Co3CdN in Pm-3m, O substituting for N, 25% O by PBEsol+DMFT -> largest screened d-shell local moment in the paramagnetic phase 0.857 μB, largest instantaneous d-shell magnetic moment 1.552 μB
monoclinic Ir2Sn3 in C2/c, no. 15, (110) facet, 10.3 Å thick by TM (remark: doubtful: it includes the strain energy of another functional's geometry) -> surface energy γ 1.42 J/m2
cubic Ba3Ru4Ga4 in I-43m, no. 217 by DFT-HSE06 -> calculated HOMO-LUMO gap 0.000 eV
antifluorite rubidium oxide, (110) facet, 19.0 Å thick by DFT-r2SCAN -> CBM depth below vacuum 0.96 eV
cubic lithium chloride in F-43m, no. 216, (110) facet, 7.7 Å thick by DFT-HSE06 -> calculated direct band gap 7.178 eV; vs expt.: bulk LiCl (Fm-3m): band gap = 9.4 eV
orthorhombic Sc2Ga5Al in Pbam, no. 55, Al_i⁰, supercell size: 32 atoms by DFT (LDA) -> D(E) averaged from about 0.4 eV below to about 0.4 eV above E_F 0.408 states/eV per atom
K2TeBr4I2 in C2/m, (001) surface, 12.9 Å film by DFT-r2SCAN -> surface energy γ 0.07 J/m2
orthorhombic Sc5Sb2As2S in Imm2, no. 44 by rMS-RPBEl (remark: doubtful: it includes the strain energy of another functional's geometry) -> formation enthalpy -1.28 eV atom⁻¹
orthorhombic scandium oxyfluoride in Fddd, no. 70, V_O⁰, supercell size: 48 atoms by HSEsol -> calculated widest band gap in the vicinity of the Fermi level 4.221 eV, calculated HOMO-LUMO gap 2.315 eV
rhombohedral K3LaBr6 in R-3, no. 148, (11-20) facet, 16.5 Å thick by DFT-r2SCAN -> E_vac − E_VBM 6.44 eV
cubic YbNi4Cd in F-43m, no. 216 by OFR2 (remark: doubtful) -> spin polarization P close to the Fermi level -15.47 %
hexagonal Cu10Sn3 in P6_3/m, no. 176, Li_Cu (site 1 of 4), substituted fraction x = 1/20 by DFT-r2SCAN -> substitutional energy -0.81 eV